{"compound": "rhombohedral Ta6Pt7", "space_group": "R-3m", "method": "r2SCAN meta-GGA", "ΔEf [eV atom⁻¹]": -0.48}
{"compound": "Ba2AgIn4Al3", "space_group": "P-4m2", "method": "BEEF-vdW", "ΔEf [eV atom⁻¹]": -0.26}
{"compound": "C8H24Ga2N2", "space_group": "P21/c", "method": "r2SCAN+D4", "average volume per atom [A^3/atom]": 8.9}
{"compound": "hexagonal MnSiN2", "space_group": "P63/mmc", "system": "same cell size and shape as MnCN2", "method": "HSE06 hybrid DFT", "DOS near EF (about ±0.2 eV) [states/eV per atom]": 0.236, "highest spin moment of any atom [μ_B]": 3.998}
{"compound": "tetragonal TaZn", "space_group": "P4/nmm", "method": "PET-OMat-S (machine-learned potential)", "remark": "without LO-TO splitting", "top zone-centre optical mode [cm^-1]": 189}
{"compound": "tetragonal ZnCoC4N4Se4", "space_group": "I-4", "method": "DFT (PBEsol)", "average volume per atom [A^3/atom]": 21.1}
{"compound": "tetragonal ScCrFe2C", "space_group": "P4/mmm", "method": "DFT (PBEsol)", "remark": "without LO-TO splitting", "top zone-centre optical mode [cm^-1]": 684}
{"compound": "monoclinic In2PbCl2Br2", "space_group": "C2/m", "system": "(001) plane strained biaxially by -1.2%", "method": "DD-r2SCANH", "calculated energy band gap [eV]": 2.87}
{"compound": "Ga4GeSb2Te", "space_group": "Cm", "method": "r2SCAN meta-GGA", "density ρ [g/cm³]": 5.379, "average nearest-neighbour interatomic distance [angstrom]": 2.546, "unit-cell parameter a [angstrom]": 12.11, "lattice constant b [angstrom]": 8.574, "c [angstrom]": 14.23, "β angle of the conventional unit cell [°]": 115.1}
{"compound": "monoclinic Ti2V4MoWGe4", "space_group": "Cm", "method": "HSE06 hybrid DFT", "calculated energy band gap [eV]": 0.00}
{"compound": "tetragonal Mn2Zr2CSi2", "space_group": "I4/mmm", "method": "PET-OMat-S (machine-learned potential)", "incompressibility [GPa]": 155}
{"compound": "tetragonal La2Pd4GaAl3", "space_group": "P-4m2", "method": "LDA+SOC", "DOS near EF (about ±0.2 eV) [states/eV per atom]": 0.673}
{"compound": "tetragonal Zn2HfSe4", "space_group": "I-42m", "method": "HSE06 hybrid DFT", "calculated smallest valence-to-conduction band gap at the same k-point [eV]": 2.752}
{"compound": "tetragonal GeSiO4", "space_group": "I41md", "system": "(001) plane strained biaxially by -3%", "method": "GW (G₀W₀@PBE)", "calculated energy band gap [eV]": 6.18}
{"compound": "rhombohedral B2AsBi", "space_group": "R3m", "system": "same cell size and shape as B2AsSb", "method": "PET-MAD-S 1.6 (machine-learned potential)", "VRH shear modulus G [GPa]": 91.91, "VRH Young's modulus [GPa]": 226.7, "C11 [GPa]": 271.2, "C12 [GPa]": 78.06, "C13 [GPa]": 64.25, "C33 [GPa]": 322.1}
{"compound": "orthorhombic Ti2VMoSe8", "space_group": "Pmm2", "method": "rev-vdW-DF2", "average volume per atom [A^3/atom]": 21.0}
{"compound": "tetragonal WPt5", "space_group": "P4/mmm", "method": "r2SCAN meta-GGA", "unit-cell parameter a [angstrom]": 2.765, "c [angstrom]": 12.06, "density ρ [g/cm³]": 20.88, "average nearest-neighbour interatomic distance [angstrom]": 2.752, "smallest first-neighbour distance of platinum [angstrom]": 2.739, "maximum first-shell bond length around platinum [angstrom]": 2.872}
{"compound": "cubic Fe2CoGe", "space_group": "F-43m", "system": "(110) plane strained biaxially by +2%", "method": "DFT-LDA", "magnetic moment per atom [Bohr magnetons per atom]": 1.21, "lab value": "unstrained Fe2CoGe (F-43m): saturation moment per atom = 1.25 μB (polycrystal, 5 K, SQUID magnetometry at 5 T)"}
{"compound": "monoclinic C16H6S6", "space_group": "C2/c", "system": "P = 3 GPa", "method": "EV93", "conduction-band effective mass [m0]": 2.70}
{"compound": "tetragonal CaRuC", "space_group": "P4/nmm", "system": "P = 3 GPa", "method": "r2SCAN+SOC", "DOS near EF (about ±0.2 eV) [states/eV per atom]": 0.459}
{"compound": "trigonal HfSn4S4Se6", "space_group": "P3m1", "system": "(0001) plane strained biaxially by +2%", "method": "optPBE-vdW", "median optical transition energy E_med [eV]": 3.652, "strain energy [meV atom⁻¹]": 7.343, "mean biaxial stress (tension positive) [GPa]": 2.220}
{"compound": "trigonal SrCoPdO6", "space_group": "P-31m", "system": "+2% [0001] uniaxial strain", "method": "r2SCAN meta-GGA", "remark": "doubtful", "magnetic moment per atom [Bohr magnetons per atom]": 0.12}
{"compound": "trigonal PbCo2F6", "space_group": "P-31m", "method": "PBEsol+DMFT", "calculated energy band gap [eV]": 6.20}
{"compound": "cubic Au3Si", "space_group": "Pm-3m", "method": "DFT (PBEsol)", "C44 [GPa]": 6.32, "Poisson's ratio (Voigt–Reuss–Hill average)": 0.474, "vL (polycrystal) [km/s]": 3.213, "transverse wave speed cT in a polycrystalline solid [km/s]": 0.709, "Debye temperature from elastic constants [K]": 94.39}
{"compound": "monoclinic SnV2S6", "space_group": "C2/m", "system": "FM state", "method": "OFR2", "remark": "doubtful: the average over energy may be far from the value at the Fermi level itself, and can even change the other way", "DOS near EF (about ±0.4 eV) [states/eV per atom]": 0.441}
{"compound": "rhombohedral NaCdF3", "space_group": "R3c", "system": "+1% [11-20] uniaxial strain", "method": "DD-PBE0", "strong optical absorption onset E_onset at 10 μm⁻¹ [eV]": 9.393, "optical reflectance for 589 nm light [%]": 2.170, "real refractive index (589 nm)": 1.345, "absorption index k at 589 nm": 0.000, "real refractive index (193 nm)": 1.404, "absorption index k at 193 nm": 0.000}
{"compound": "tetragonal FePt6Ni", "space_group": "P4/mmm", "system": "(001) plane strained biaxially by +1%", "method": "SevenNet-l3i5 (machine-learned potential)", "average volume per atom [A^3/atom]": 14.7}
{"compound": "rhombohedral In4Al3P5As2", "space_group": "R3m", "system": "+3% [11-20] uniaxial strain", "method": "DFT (PBEsol)", "strain energy [meV atom⁻¹]": 6.043, "axial stress under uniaxial loading (tensile positive) [GPa]": 2.685}
{"compound": "NpCo2", "space_group": "Fd-3m", "method": "DFT-LDA", "ΔEf [eV atom⁻¹]": -0.02}
{"compound": "orthorhombic HfVAl2N2", "space_group": "Amm2", "method": "RPA@r2SCAN", "remark": "doubtful: it includes the strain energy of another functional's geometry", "ΔEf [eV atom⁻¹]": -0.50}
{"compound": "trigonal WTiMoS6", "space_group": "P3m1", "method": "DFT-LDA", "DOS near EF (about ±0.2 eV) [states/eV per atom]": 0.188}
{"compound": "hexagonal Cu3Bi", "space_group": "P63/mmc", "method": "r2SCAN meta-GGA", "ΔEf [eV atom⁻¹]": 0.19}